DFT results

Task: estimate the PBEsol result for GeSi3 (Fmm2).
Answer: bulk modulus B 80 GPa

Q: What does r²SCAN give for antifluorite Ir2P?
A: The density of states N(E) averaged over approximately E_F ± 0.2 eV is 0.266 states/eV per atom and the average electron speed at the Fermi level is 11.02 10⁵ m/s.

Measurements on CdO (Fm-3m) find a volume of 12.95 Å³/atom (diffraction).
Q: What does PBEsol give for CdO (Fm-3m)?
A: The cell volume per atom is 13.0 A^3/atom.

Measurements on MgGeN2 (Pna21) find a band gap of 4.28 eV (film, optical transmittance).
Q: What does HSE06@PBE give for MgGeN2 (R-3m) (+3% biaxial strain in the (0001) plane, other dimensions held)?
A: The theoretical lowest direct band-gap energy E_dir is 3.306 eV.

Q: What does PET-OMAD-S (machine-learned potential) give for HfAlCN (P3m1)?
A: The cell volume per atom is 11.0 A^3/atom.

Experiment gives CdS (F-43m) a band gap of 2.4 eV (sphalerite).
Task: estimate the MS2 result for zinc-blende CdS (F-43m).
Answer: theoretical lowest direct band-gap energy E_dir 1.410 eV

Q: What does revPBE give for 2H-Ag (+3% uniaxial strain along [1-100], other dimensions held) (remark: without LO-TO splitting)?
A: The ω_max(Γ) is 155 cm^-1.

Q: What does r²SCAN give for YAuGe (P63mc) (on the lattice of LuAuGe) (remark: doubtful)?
A: The density of states N(E) averaged over approximately E_F ± 0.2 eV is 0.107 states/eV per atom.

As measured, ZnIn2Se4 (I-4) has a volume of 26.60 Å³/atom (diffraction).
Q: What does PBEsol give for ZnIn2Se4 (I-4)?
A: The cell volume per atom is 26.5 A^3/atom.

In the lab, AlN (P63mc) shows a band gap of 6.0 eV (hexagonal).
Q: What does LDA (VWN) give for wurtzite AlN (P63mc)?
A: The theoretical band gap is 4.19 eV.

Q: What does vdW-DF-C09 give for Sr2ZnN2 (I4/mmm) (+1.5% biaxial strain in the (001) plane)?
A: The effective mass of electrons is 0.32 m0.

As measured, TiRu (Pm-3m) has a volume of 14.42 Å³/atom (diffraction).
Q: What does PBE give for B2 TiRu?
A: The cell volume per atom is 14.6 A^3/atom.

Task: estimate the LDA result for rock-salt ScS (Fm-3m).
Answer: bulk modulus B 120 GPa

Task: estimate the PBEsol result for BeHgS2 (P3m1) (remark: doubtful).
Answer: orientationally averaged electronic relative permittivity ε_r,∞ 7.728 and direction-averaged n(0) 2.780

In the lab, unstrained ZnO (P63mc) shows a band gap of 3.37 eV (300 K).
Task: estimate the HSE06@PBE result for B4 ZnO (+3.6% biaxial strain in the (0001) plane).
Answer: theoretical lowest direct band-gap energy E_dir 2.541 eV

In experiments on unstrained ZnSe (cubic, F-43m), the electron mass is 0.16 m_e.
Q: What does rSCAN give for zinc-blende ZnSe (F-43m) (-1% uniaxial strain along [001])?
A: The effective mass of electrons is 0.13 m0.

In the lab, unstrained RbI (phase not stated) shows an electron mass of 0.72 m_e (polaron mass, at 5 K or lower, cyclotron resonance).
Task: estimate the PBEsol result for RbI (Pm-3m) (on the lattice of CsI).
Answer: effective mass of electrons 0.29 m0

Task: estimate the PBEsol result for InGaN2 (R-3m) (on the lattice of ScGaN2) (remark: doubtful).
Answer: directional harmonic mean hole mass ⟨1/m_h*⟩⁻¹ 0.597 m0

Task: estimate the PET-OMAD-S (machine-learned potential) result for InGaO2 (R-3m) (remark: without LO-TO splitting).
Answer: ω_max(Γ) 592 cm^-1

Task: estimate the PBE result for T2-MgAl2C2 (+2% uniaxial strain along [11-20]) (remark: doubtful).
Answer: directional harmonic mean hole mass ⟨1/m_h*⟩⁻¹ 0.609 m0

Task: estimate the MACE-MPA-0+D3(BJ) (machine-learned potential) result for YAlN2 (P3m1).
Answer: arithmetic mean of the Voigt and Reuss shear moduli 38.06 GPa, VRH Young's modulus 104.7 GPa, elastic stiffness coefficient c11 201.5 GPa, elastic stiffness coefficient c12 102.6 GPa, elastic stiffness coefficient c13 106.4 GPa and elastic stiffness coefficient c33 236.8 GPa

Experimentally, SiO2 (α-cristobalite, P41212) at ambient pressure has a bulk modulus of 16.4 GPa (298 K, adiabatic).
Q: What does PBEsol give for α-cristobalite SiO2 (at 1.5 GPa)?
A: The bulk modulus B is 18 GPa.

Measurements on PbSe (Fm-3m) find a shear modulus of 25.3 GPa (300 K, ultrasonic pulse-echo), a Young's modulus of 65.2 GPa (300 K, from measured sound speeds, ultrasonic pulse-echo), a C11 of 124 GPa (300 K), a C12 of 19.3 GPa (300 K), a C44 of 15.9 GPa (rock salt, 298 K) and a Poisson's ratio of 0.29 (rock salt, ultrasonic sound velocity).
Q: What does PET-OMAD-S (machine-learned potential) give for clausthalite (PbSe)?
A: The arithmetic mean of the Voigt and Reuss shear moduli is 21.63 GPa, the VRH Young's modulus is 56.38 GPa, the elastic stiffness coefficient c11 is 123.7 GPa, the elastic stiffness coefficient c12 is 9.79 GPa, the elastic stiffness coefficient c44 is 9.78 GPa and the Poisson's ratio from the Hill-averaged bulk and shear moduli is 0.303.

Task: estimate the PBE result for hcp Mg (P63/mmc) (+3% biaxial strain in the (10-10) plane) (remark: doubtful).
Answer: average electron speed at the Fermi level 9.870 10⁵ m/s and elastic strain energy 4.476 meV atom⁻¹